Computed values

| Compound | Space group | System | Method | Remark | Result | measured |
|---|---|---|---|---|---|---|
| tetragonal lead titanium oxide | - | +2.4% biaxial strain in the (100) plane | PBE | - | total energy per atom referenced to zero strain 4.639 meV atom⁻¹; mean in-plane stress (negative in compression) 2.372 GPa | - |
| Mn3Co3In2 | P-4m2, tetragonal | - | PET-OMat-S (machine-learned potential) | - | cell volume per atom 14 A^3/atom | - |
| BaSrCa2Ti4O12 | I4/mmm, tetragonal | +2% biaxial strain in the (001) plane | CHGNet 0.3.0 (machine-learned potential) | - | total energy per atom referenced to zero strain 9.028 meV atom⁻¹; mean in-plane stress (negative in compression) 5.681 GPa | - |
| YSc4BN6 | P3m1 | - | PET-MAD-S 1.6 (machine-learned potential) | without LO-TO splitting | highest-frequency Γ mode without LO–TO splitting 1181 cm-1 | - |
| GeSSe | - | free-standing 2D crystal, +2.4% uniaxial strain in its plane, at right angles to a shortest lattice vector | HSE06 | doubtful | CBM depth below vacuum 5.6 eV | - |
| WC-type NbN | P-6m2 | at 12 GPa | PBE | - | cell volume per atom 11 A^3/atom | NbN (P-6m2) at ambient pressure: volume = 10.44 Å³/atom (diffraction) |
| HgVAl4Se8 | F-43m | - | PET-OMat-S (machine-learned potential) | - | isotropic aggregate VP 4.369 km s⁻¹; isotropic aggregate VS 2.205 km s⁻¹; θD from elastic constants 259.0 K | - |
| hafnium indium carbide MAX phase | - | +4.5% biaxial strain in the (0001) plane, other dimensions held | PBE | doubtful | total energy per atom referenced to zero strain 69.17 meV atom⁻¹ | - |